First-principles data

PBE+D3(BJ) run on lithium hydroxide (LiOH) [R3m] finished: arithmetic mean of the Voigt and Reuss shear moduli = 27.44 GPa, Hill-averaged Young's modulus = 70.01 GPa, energy per atom referenced to the Cmcm structure = -12.44 meV per atom
MACE-MPA-0 (machine-learned potential) run on Ce-Co-Ag-In compound Ce2CoAgIn [Pmc2_1] finished: arithmetic mean of the Voigt and Reuss shear moduli = 21.62 GPa, Hill-averaged Young's modulus = 58.45 GPa
PBEsol run on hexagonal sodium antimonide [P6_3/mmc] finished: arithmetic mean of the Voigt and Reuss shear moduli = 12.71 GPa, Hill-averaged Young's modulus = 31.60 GPa, C11 = 43.31 GPa, C12 = 15.51 GPa, C13 = 4.67 GPa
PET-OMat-S (machine-learned potential) run on La2FeAlO6 [Fm-3m] (remark: not the ground state) finished: arithmetic mean of the Voigt and Reuss shear moduli = 110.1 GPa, Hill-averaged Young's modulus = 270.0 GPa, C11 = 298.2 GPa, C12 = 97.76 GPa, C44 = 117.1 GPa, ν_H = 0.227
PET-OMAD-S (machine-learned potential) run on rock-salt HfC [Fm-3m] finished: arithmetic mean of the Voigt and Reuss shear moduli = 160.0 GPa, Hill-averaged Young's modulus = 388.8 GPa, C11 = 513.5 GPa, C12 = 84.02 GPa, C44 = 131.2 GPa, ν_H = 0.215; vs measured: shear modulus = 193 GPa (B1 NaCl), Young's modulus = 428 GPa (nanoindentation), C11 = 500 GPa, C12 = 114 GPa (B1 NaCl, 298 K), C44 = 180 GPa (B1 NaCl, 298 K), Poisson's ratio = 0.166 (polycrystal, 95% dense, 298 K)
PBE run on gallium antimonide-I finished: arithmetic mean of the Voigt and Reuss shear moduli = 29.07 GPa, Hill-averaged Young's modulus = 71.41 GPa, C11 = 71.32 GPa, C12 = 30.05 GPa, C44 = 36.58 GPa; vs measured: shear modulus = 35.4 GPa (zincblende, isotropic polycrystal average), Young's modulus = 88 GPa (zincblende, isotropic polycrystal average), C11 = 88.4 GPa (at 298 K, from ultrasonic wave velocities), C12 = 40.33 GPa (cubic, single crystal, 298 K), C44 = 43.2 GPa (ZnS type, single crystal, adiabatic)
Stillinger-Weber (force field) run on Hg7S5Se2 [R3m] finished: arithmetic mean of the Voigt and Reuss shear moduli = 22.44 GPa, Hill-averaged Young's modulus = 60.20 GPa, C11 = 96.25 GPa, C12 = 48.65 GPa, C13 = 44.89 GPa, C33 = 99.15 GPa
PET-OMat-S (machine-learned potential) run on C2 Ge1 Si2 Sn1 [Imm2] finished: arithmetic mean of the Voigt and Reuss shear moduli = 62.20 GPa, Hill-averaged Young's modulus = 152.6 GPa, ν_H = 0.226, polycrystalline longitudinal sound velocity = 6.000 km/s, shear sound speed (polycrystalline) = 3.569 km/s, Debye temperature from elastic constants = 472.9 K
LDA run on Sb1 Sc1 Se2 Te1 [R3m] finished: arithmetic mean of the Voigt and Reuss shear moduli = 28.53 GPa, Hill-averaged Young's modulus = 70.92 GPa, C11 = 96.07 GPa, C12 = 27.26 GPa, C13 = 25.43 GPa
PET-OMat-S (machine-learned potential) run on zirconium chromium nitride ZrCrN2 [P-6m2] finished: arithmetic mean of the Voigt and Reuss shear moduli = 64.17 GPa, Hill-averaged Young's modulus = 172.6 GPa, C11 = 304.0 GPa, C12 = 107.5 GPa, C13 = 97.13 GPa, C33 = 480.9 GPa
PBEsol run on barium titanate (BaTiO3) [Pm-3m], at the lattice parameters of PbTiO3 finished: arithmetic mean of the Voigt and Reuss shear moduli = 132.9 GPa, Hill-averaged Young's modulus = 331.3 GPa, C11 = 386.0 GPa, C12 = 134.1 GPa, C44 = 137.7 GPa; vs measured: unstrained BaTiO3 (cubic, Pm-3m): Young's modulus = 120 GPa (ceramic, above Tc), C11 = 214 GPa, C12 = 140 GPa, C44 = 108 GPa (single crystal, paraelectric phase); unstrained BaTiO3 (tetragonal, P4mm): shear modulus = 67 GPa (polycrystal, 293 K, isotropic average from single-crystal data)
PET-OMat-S (machine-learned potential) run on tin zinc telluride SnZnTe2 [R-3m] finished: arithmetic mean of the Voigt and Reuss shear moduli = 15.06 GPa, Hill-averaged Young's modulus = 40.56 GPa, C11 = 64.70 GPa, C12 = 35.63 GPa, C13 = 31.47 GPa, C33 = 71.14 GPa
PBE run on ordered Si2.5Ge0.5N4 [Pm] finished: arithmetic mean of the Voigt and Reuss shear moduli = 111.1 GPa, Hill-averaged Young's modulus = 285.8 GPa
PET-OMAD-S (machine-learned potential) run on lithium monoarsenide (LiAs) [P4/mmm] finished: arithmetic mean of the Voigt and Reuss shear moduli = 21.03 GPa, Hill-averaged Young's modulus = 56.41 GPa, C11 = 134.0 GPa, C12 = 33.48 GPa, C13 = 30.40 GPa, C33 = 87.02 GPa
MACE-MPA-0 (machine-learned potential) run on Rb2Pd3Te4 [Fddd] finished: arithmetic mean of the Voigt and Reuss shear moduli = 5.85 GPa, Hill-averaged Young's modulus = 15.84 GPa, ν_H = 0.355, polycrystalline longitudinal sound velocity = 2.123 km/s, shear sound speed (polycrystalline) = 1.006 km/s, Debye temperature from elastic constants = 106.2 K
MACE-MPA-0 (machine-learned potential) run on SrCaHf2O6 [P4/mmm] finished: arithmetic mean of the Voigt and Reuss shear moduli = 89.06 GPa, Hill-averaged Young's modulus = 226.9 GPa, C11 = 339.9 GPa, C12 = 81.91 GPa, C13 = 80.10 GPa, C33 = 341.8 GPa
SevenNet-l3i5 (machine-learned potential) run on HfWGa6 [C2/m] finished: arithmetic mean of the Voigt and Reuss shear moduli = 20.36 GPa, Hill-averaged Young's modulus = 57.60 GPa, ν_H = 0.414, polycrystalline longitudinal sound velocity = 3.727 km/s, shear sound speed (polycrystalline) = 1.425 km/s, Debye temperature from elastic constants = 190.3 K
MACE-MPA-0 (machine-learned potential) run on Ge2 Mg1 O4 [Imma] finished: arithmetic mean of the Voigt and Reuss shear moduli = 28.30 GPa, Hill-averaged Young's modulus = 77.87 GPa, ν_H = 0.376, polycrystalline longitudinal sound velocity = 5.566 km/s, shear sound speed (polycrystalline) = 2.484 km/s, Debye temperature from elastic constants = 363.6 K
PET-OMat-S (machine-learned potential) run on ZrIr4Hg [F-43m] finished: arithmetic mean of the Voigt and Reuss shear moduli = 64.90 GPa, Hill-averaged Young's modulus = 177.4 GPa, C11 = 284.4 GPa, C12 = 191.7 GPa, C44 = 81.32 GPa
PBEsol run on wurtzite SiGe [P63mc] finished: arithmetic mean of the Voigt and Reuss shear moduli = 56.71 GPa, Hill-averaged Young's modulus = 138.0 GPa, energy per atom referenced to the P3m1 structure = 9.89 meV per atom
PBE run on tellurium-I finished: arithmetic mean of the Voigt and Reuss shear moduli = 14.37 GPa, Hill-averaged Young's modulus = 34.13 GPa, C11 = 26.08 GPa, C12 = 5.96 GPa, C13 = 15.41 GPa; vs measured: shear modulus = 16 GPa (trigonal), Young's modulus = 41 GPa, C11 = 34.4 GPa (trigonal, single crystal, 298 K), C12 = 8.45 GPa (single crystal), C13 = 25 GPa (trigonal, adiabatic)
PET-OMat-S (machine-learned potential) run on aluminum (Al) [Fm-3m] finished: arithmetic mean of the Voigt and Reuss shear moduli = 26.71 GPa, Hill-averaged Young's modulus = 71.72 GPa, C11 = 104.4 GPa, C12 = 61.81 GPa, C44 = 31.09 GPa; vs measured: shear modulus = 26.1 GPa (fcc, polycrystal), Young's modulus = 70 GPa (thin rod), C11 = 108.2 GPa (single crystal, 293 K, isothermal), C12 = 60.41 GPa (single crystal, 298 K), C44 = 28.3 GPa (at room temperature, on a single crystal)
LDA run on rock-salt tin selenide [Fm-3m] finished: arithmetic mean of the Voigt and Reuss shear moduli = 34.67 GPa, Hill-averaged Young's modulus = 87.55 GPa, C11 = 159.3 GPa, C12 = 12.58 GPa, C44 = 19.88 GPa, ν_H = 0.263; vs measured: SnSe (α, Pnma): shear modulus = 16 GPa, Young's modulus = 39 GPa, Poisson's ratio = 0.22
PET-OMat-S (machine-learned potential) run on ordered AlSb0.25As0.75 [P-43m] finished: arithmetic mean of the Voigt and Reuss shear moduli = 35.72 GPa, Hill-averaged Young's modulus = 89.86 GPa, C11 = 94.57 GPa, C12 = 45.53 GPa, C44 = 45.96 GPa, ν_H = 0.258